Crystal; Symmetry; Case; measured; Theory; Remark; Result
theta-Al2O3; -; uniaxially strained by +3.6% along [100]; "unstrained Al2O3 (R-3c): exciton binding 0.13 eV (from a model of the critical points, by vacuum ultraviolet spectroscopy); unstrained Al2O3 (phase not stated): refractive index 1.76 (at 760 nm)"; HSE06+BSE; -; "exciton binding energy (lowest direct state) 0.557 eV; energy of the lowest optically active exciton 6.117 eV; n_BSE(589 nm) 1.772"
In3Ga2N2Sb3; #5; -; -; PET-MAD-S 1.6 (machine-learned potential); without LO-TO splitting; highest Γ-point phonon frequency 547 cm-1
FeCoAl2; #141; -; -; BEEF-vdW; -; magnetic moment per atom 0.11 μ_B/atom
Ag5PO4F2; Amm2; -1.5% uniaxial strain along [100]; -; hybrid DFT (HSE06); -; V/N 14.5 Å³ per atom
C8H6N2O2Se4; #2; -; -; rVV10; -; ΔHf -0.10 eV/atom
tetragonal CsO2; -; ε_biax = +2.4% in the (001) plane; -; optB88-vdW; doubtful: the average over energy may be far from the value at the Fermi level itself, and can even change the other way; N(E) within ~0.2 eV of EF 2.326 states/eV per atom
Pd3Cu3Ga2; #47; -; -; DFT (r2SCAN); -; V/N 13.4 Å³ per atom
Co3AlS4; #121; -; -; DFT (r2SCAN); -; ΔHf -0.71 eV/atom
NpPd2Ge2; I4/mmm; -; -; BEEF-vdW; -; "N(E) within ~0.2 eV of EF 1.199 states/eV per atom; spin polarization near the Fermi level 38.39 %; maximum local spin moment 3.925 Bohr magnetons"
In2S2Te; #71; -; -; WC; -; N(E) within ~0.2 eV of EF 0.384 states/eV per atom
Ni8Zr5Ti3; I4/mmm; +1.5% shear strain between [100] and [001]; -; PET-MAD-S 1.6 (machine-learned potential); -; "elastic strain energy 0.152 meV per atom; shear component of the stress tensor 0.209 GPa"
CoCr2SnO6; #146; fixed MnCr2SnO6 cell; -; BEEF-vdW; -; maximum local spin moment 2.850 Bohr magnetons
Ca6Pt2Au; #162; -; -; DFT (LDA); -; calculated band gap Eg 0.00 eV
In2Si; Fm-3m; -; -; WC; doubtful; N(E) within ~0.2 eV of EF 0.212 states/eV per atom
Mg2Ge2P3As; #6; uniaxially strained by -3% along [001]; -; r²SCAN0; -; V/N 22.2 Å³ per atom
YScAl6; P4/mmm; on the lattice of YScGa6; -; DFT (r2SCAN); -; N(E) within ~0.2 eV of EF 0.292 states/eV per atom
L12 AgCu3; #221; -; -; WC; -; calculated band gap Eg 0.00 eV
Ga3NP2; #156; -; -; DFT (r2SCAN); -; "second-order elastic constant C44 54.85 GPa; Poisson's ratio (Hill) 0.263; Vickers hardness (empirical model) 8.823 GPa; polycrystalline longitudinal sound velocity 6.291 km s⁻¹; transverse elastic wave velocity in the polycrystal 3.570 km s⁻¹; Debye temperature derived from elastic moduli 457.7 K"
Hf2NbSi2Ge; Cmmm; -; -; DFT (PBEsol); -; V/N 16.8 Å³ per atom
RuCoCu2Al6; #156; -; -; DFT (PBEsol); without LO-TO splitting; highest Γ-point phonon frequency 393 cm-1
Rh8Co; I4/mmm; -; -; DFT (PBEsol); doubtful: the run may have ended in a false, metastable or unconverged electronic or spin state; ΔHf 0.04 eV/atom
TaPt2Pd; #59; -; -; DFT (PBEsol); -; N(E) within ~0.2 eV of EF 0.430 states/eV per atom
SnBrI; #62; ε_biax = +1.5% in the (001) plane; -; TM; -; calculated band gap Eg 2.35 eV
4H-ZnS; -; shear strain of +5.4% between the [0001] and [1-100] directions; -; MACE-MPA-0 (machine-learned potential); -; "elastic strain energy 4.843 meV per atom; shear component of the stress tensor 1.425 GPa"
HfZr2PtSe8; #1; -; -; PET-OMat-S+D3(BJ) (machine-learned potential); -; incompressibility 38 GPa
Rb4RuO4; #12; fixed Cs4RuO4 cell; -; DFT (r2SCAN); -; maximum local spin moment 1.347 Bohr magnetons
ordered Sn0.5Ge0.5Pb2; #8; uniaxially strained by -3% along [010]; -; DFT (r2SCAN); -; "maximum first-shell Sn–neighbour separation r_max 2.925 Å; average transverse strain 1.006 %"
Ti2ZrS2Se4; #156; -; -; OFR2; -; calculated band gap Eg 0.00 eV
As2Se3; -; sheet, ε_biax = -1.2% in plane; -; DFT (r2SCAN); -; ionisation energy 5.12 eV
La5Ag4Sn; #123; -; -; hybrid DFT (HSE06); -; N(E) within ~0.2 eV of EF 0.753 states/eV per atom
ZrNb3O6; R-3; -; -; hybrid DFT (HSE06); -; ΔHf -2.84 eV/atom
Zr4V4SiGe3; #6; -; -; PET-OMAD-S (machine-learned potential); -; ΔHf -0.74 eV/atom